Formula & Space group & System & Method & Remark & Result & experiment \\
\hline
Ca$_{4}$Cu$_{8}$GaGeAs$_{6}$ & I-42m & - & PET-OMAD-S (machine-learned potential) & - & lowest optical phonon at the zone centre (negative if imaginary) 47.66 cm⁻¹ & - \\
SrPdCu4 & P-6m2 & -0.75% biaxial strain in the (0001) plane & PET-MAD-S 1.6 (machine-learned potential) & - & volume 16.0 Å³ per atom & - \\
Nd2MnRePb2 & P-4m2 & - & GGA-PBEsol & - & volume 24.2 Å³ per atom & - \\
Ca$_{2}$SeF$_{2}$ & P-3m1 & lattice parameters set to Ca$_{2}$SF$_{2}$ values & TASK & doubtful & hole mass (harmonic mean over directions) 0.920 m_e & - \\
NpSi$_{3}$ & P4/mmm & (001) in-plane biaxial strain of +1.6% & r2SCAN meta-GGA & - & volume 16.8 Å³ per atom & - \\
F$_{6}$LiTiTl & P312 & +1.5% (0001) biaxial strain & GGA-PBEsol & - & volume 15.9 Å³ per atom & - \\
Bi$_{2}$SbSe$_{4}$ & Imma & lattice parameters set to Bi$_{2}$SbTe$_{4}$ values & MS-PBEl & - & theoretical band gap 0.00 eV & - \\
CaPt$_{2}$AlGa & P4/nmm & lattice parameters set to CaPt$_{2}$AlSi values & HSE06 hybrid DFT & - & density of states within about 0.2 eV of the Fermi level 0.342 states/eV per atom & - \\
H8N2ClF & F-43m & - & r2SCAN meta-GGA & - & volume 7.7 Å³ per atom & - \\
Mo$_{10}$Si$_{6}$C & P-31m & - & SG4 & - & density of states within about 0.4 eV of the Fermi level 0.791 states/eV per atom & - \\
CoCu$_{3}$ & Cmmm & - & GGA-PBEsol & - & theoretical band gap 0.00 eV & - \\
Mg$_{3}$Pb$_{4}$S$_{3}$Se$_{4}$ & R3m & - & GGA-PBEsol & - & formation energy -0.84 eV per atom & - \\
β-acetonitrile (ethanenitrile) & - & at 4 gigapascals & HSE06+D3 & - & theoretical band gap 7.40 eV & - \\
TiZnCd2 & P4/mmm & on the lattice of TiZnIn2 & LDA (VWN) & - & magnetic moment 0.00 μB per atom & - \\
BaSCl & C2/m & - & GLLB-SC & doubtful & hole mass (harmonic mean over directions) 3.585 m_e & - \\
PrVO$_{3}$ & Pm-3m & - & GGA-PBEsol & - & lattice constant a 3.805 Å; density 7.231 g/cm³; mean distance to the nearest neighbour 2.060 Å & a = 3.89 Å (diffraction); PrVO3 (perovskite, Pnma): density = 6.759 g/cm³ (from unit-cell volume) \\
wurtzite CdS & P63mc & +3% shear strain between [0001] and [11-20] & GGA-PBEsol & - & energy relative to the unstrained cell 1.048 meV/atom; shear stress 0.449 GPa & - \\
Zr$_{2}$InN MAX phase & - & (0001) in-plane biaxial strain of +1.6%, no out-of-plane cell relaxation & r2SCAN meta-GGA & - & theoretical band gap 0.00 eV & - \\
Mg$_{3}$Nb$_{2}$S$_{8}$ & C2/m & - & SCAN0 & - & theoretical smallest direct gap 3.641 eV & - \\
Zr$_{2}$HfPdSi$_{4}$ & Pm & uniaxial strain ∥ [100]: +3.6% & GGA-PBEsol & - & theoretical band gap 0.00 eV & - \\
C$_{2}$H$_{7}$N$_{3}$O$_{2}$ & P-1 & (010) in-plane biaxial strain of +2.4%, no out-of-plane cell relaxation & r2SCAN+D3(BJ) & - & electron effective mass 3.50 electron masses & - \\
Ru$_{6}$Zn$_{5}$P & Immm & - & PET-OMat-S (machine-learned potential) & - & shear modulus (Hill average) 59.36 GPa; Young's modulus (Hill average) 159.6 GPa; Poisson's ratio (Hill average) 0.344; longitudinal speed of sound in a polycrystal 5.051 km/s; transverse speed of sound in a polycrystal 2.463 km/s; elastic Debye temperature 344.8 K & - \\
C15 ZrCo2 & Fd-3m & +0.5% biaxial strain in the (001) plane & r2SCAN meta-GGA & - & theoretical band gap 0.00 eV & - \\
Sc5Ga3 & P4/mmm & - & MACE-MPA-0 (machine-learned potential) & doubtful: it relaxed to a cell whose proportions differ from the given one's by over 8%; without LO-TO splitting & highest zone-center phonon 195 cm⁻¹ & - \\